DFT results

When a two-dimensional crystal of monoclinic Mg2ZnCl6 (C2/m) (1 ML) is calculated with HSE06@PBE, the electron affinity is 2.64 eV.

We ran DFT-r2SCAN on a sheet of BN (Fmm2) (3 layers) and found that its electron affinity is 1.54 eV. Experiment gives BN (cubic, F-43m) an electron affinity of -0.3 eV.

We ran DFT-r2SCAN on a (11-20) slab of rhombohedral NaNdS2 (R-3m) (4.1 Å thin film) and found that its electron affinity is 3.57 eV.

When a two-dimensional crystal of Ba3SrF4I4 is calculated with DFT-r2SCAN (remark: doubtful), the electron affinity is 2.33 eV.

When a two-dimensional crystal of 3R-MoTe2 (R3m) (3-layer stack) is calculated with PW91 (remark: doubtful), the electron affinity is 3.89 eV. Measurements on MoTe2 (P63/mmc) find an electron affinity of 4.14 eV (film, 5.6 nm, UPS valence edge combined with the Tauc gap).

When a (010) slab of orthorhombic YNbO4 (Imm2) (9.9 Å thin film) is calculated with DFT-PBE, the electron affinity is 3.24 eV.

We ran DFT-PBEsol on the (100) surface of GeSiO4 (Pmn21) (5.6 Å film) and found that its electron affinity is 5.28 eV.

We ran HSE03 on neutral Te on the Ti site (Te_Ti) in a sheet of TiSTe (in-plane strain εxx = εyy = +3%, 36 atoms per cell) (remark: doubtful) and found that its electron affinity is 4.77 eV.